| Compound | Symmetry | System | Method | Remark | Result | observed |
|---|---|---|---|---|---|---|
| hexagonal SrCuSb | P6$_3$/mmc | neutral point defect V$_{Sb}$, 24-atom simulation cell, with respect to the elemental phases | PBEsol | - | ΔE$_f$ 3.58 eV | - |
| Nb2SeS3Br4 | Cm | - | r²SCAN+D3(BJ) | - | formation energy per atom -1.12 eV atom⁻¹ | - |
| monoclinic BaThTe$_4$ | C2/m | - | MACE-MPA-0 (machine-learned potential) | - | atomic volume 36.1 Å³/atom | - |
| w-BN | - | - | PBE | - | a-axis length 2.554 Å; unit-cell edge length c 4.224 Å; density 3.453 g/cm³; average distance from each atom to its closest neighbor 1.567 Å; shortest interatomic distance 1.567 Å | a = 2.549, c = 4.223 Å (X-ray diffraction), density = 3.49 g/cm³ (w-BN, wurtzite-like) |
| orthorhombic NiCu$_2$ | Immm | (1 0 0) face, 5.0 Å thick film | r²SCAN | doubtful: it includes the strain energy of another functional's geometry | surface energy 2.11 J/m^2 | - |
| CuAu-ordered AlGaN$_2$ | P$\bar{4}$m2 | - | PBEsol+D3 | - | ω$_{max}$(Γ) of the simulation cell 710.2 cm-1 | - |
| rock-salt AlAs | - | - | PBE | - | DOS near E$_F$ (about ±0.2 eV) 0.385 states/eV per atom; average Fermi velocity 7.378 10⁵ m/s | - |
| tetragonal PtNiGe$_2$ | P4mm | - | PBEsol | - | atomic volume 14.4 Å³/atom | - |
| trigonal Cs$_5$RbCl$_6$ | P$\bar{3}$m1 | neutral point defect V$_{Cl}$ (site 1 of 3), 36-atom simulation cell, with respect to the elemental phases | PBEsol | doubtful | ΔE$_f$ 4.37 eV | - |
| tetragonal SrScSi$_4$ | I$\bar{4}$m2 | (1 0 0) face, 8.4 Å thick film | r²SCAN | - | calculated band gap E$_g$ 0.00 eV | - |
| cubic Li$_3$Sb | - | (1 1 0) face, 4.6 Å thick film | HSE06@PBE | - | electron affinity 2.64 eV | Li3Sb (hexagonal, P63/mmc): electron affinity = 2.9 eV (n-type) |
| SnGeS2 | P21/m | - | rev-vdW-DF2 | - | avg. interlayer spacing 11.02 Å | - |
| Ni3Sn2Bi2 | C2/m | (110) surface, 3.9 Å film | PBEsol | - | surface energy 0.89 J/m^2 | - |
| rhombohedral MgZnGe$_2$O$_6$ | R3 | - | MACE-MPA-0 (machine-learned potential) | - | elastic stiffness coefficient c$_{44}$ 48.69 GPa; ν$_{VRH}$ 0.302; longitudinal wave velocity of the polycrystalline aggregate 6.895 km s⁻¹; transverse sound velocity v$_t$ of the polycrystalline aggregate 3.675 km s⁻¹; Debye temperature from elastic constants 563.5 K | - |
| orthorhombic Sb$_2$Se$_3$ | Pnma | neutral point defect Sb$_{Se}$ (3-fold site), in the selenium-rich limit, using a cell of 40 atoms | MACE-MPA-0+D3(BJ) (machine-learned potential) | - | ΔE$_f$ 1.69 eV | - |
| Sr2CN2Cl2 | C2/m | (010) surface, 6.3 Å film | HSE06@PBE | - | calculated band gap E$_g$ 4.08 eV | - |
| trigonal SnPbGe$_2$ | P3m1 | (11$\bar{2}$0) face, 6.7 Å thick film | PBE | - | DOS near E$_F$ (about ±0.2 eV) 0.498 states/eV per atom | - |
| tetragonal Zr$_2$GeSiO$_8$ | I$\bar{4}$ | - | r²SCAN+D3(BJ) | - | formation energy per atom -3.12 eV atom⁻¹ | - |
| GaSe | - | two-dimensional crystal | HSE06+D3(BJ) | - | calculated largest energy gap near the Fermi level 3.032 eV; calculated highest occupied to lowest unoccupied eigenvalue gap 3.032 eV | - |
| trigonal Ge$_5$Si | P3m1 | point defect P$_{Si}$, 1 out of 4 | PBEsol | - | substitutional energy 0.35 eV | - |
| orthorhombic WS$_3$ | Imma | neutral point defect V$_{W}$, 32-atom supercell | PBEsol | - | DOS near E$_F$ (about ±0.4 eV) 0.528 states/eV per atom | - |
| AlCu | P-6m2 | (11-20) surface, 6.9 Å film | PBEsol | - | DOS near E$_F$ (about ±0.2 eV) 0.335 states/eV per atom | - |
| tetragonal Pb$_2$ZrTiO$_6$ | P4mm | vanadium at the titanium position, 1 out of 4 | r²SCAN | - | net spin magnetisation per cell 1 μB; maximum spin magnetic moment on a single atom 0.698 μB | - |
| Li2Mg3As2S | P4/mmm | neutral Mg vacancy (6-fold site), 32-atom cell | PBE | - | avg. 1NN radial relaxation around the defect (+ outward, − inward) 0.169 Å; maximum host-atom displacement 0.221 Å | - |
| Sr2HfSiO6 | Fm-3m | (110) surface, 5.5 Å film | HSE06@PBE | - | calculated band gap E$_g$ 3.04 eV | - |
| GeTe | - | thin (10$\bar{1}$0)-oriented layer, t ≈ 7 Å, outermost Te atoms replaced with Se | PBEsol | - | average distance from each atom to its closest neighbor 2.737 Å; vertical distance between the top and bottom atoms 5.434 Å; substituent–host nearest-neighbor distance in the film 2.729 Å | - |
| ZnCdTi2O6 | R3 | - | PBE | doubtful: it includes the strain energy of another functional's geometry | mixing enthalpy with respect to R$\bar{3}$ ZnTiO$_3$ and R$\bar{3}$ CdTiO$_3$ 9.335 meV per atom | - |
| Cd2SeTe | R3m | (11-20) surface, 8.9 Å film | revTPSS | - | electron affinity 3.97 eV | - |
| tetragonal Ti$_2$TaNbCo$_{12}$ | I4/mmm | - | PBE | doubtful: it includes the strain energy of another functional's geometry | formation energy per atom -0.21 eV atom⁻¹ | - |
| Ga2Al3P2As3 | Imm2 | - | PBE+D3 | - | hole conductivity effective mass (directional harmonic mean) 0.233 m_e | - |
| NaTiO2 | R3m | neutral Na vacancy, 28-atom cell, from the pure elements | r²SCAN | - | ΔE$_f$ -0.01 eV | - |
| tetragonal HfTaC$_2$ | P4/mmm | (1 1 0) face, 9.0 Å thick film | PBE | - | DOS near E$_F$ (about ±0.2 eV) 0.209 states/eV per atom | - |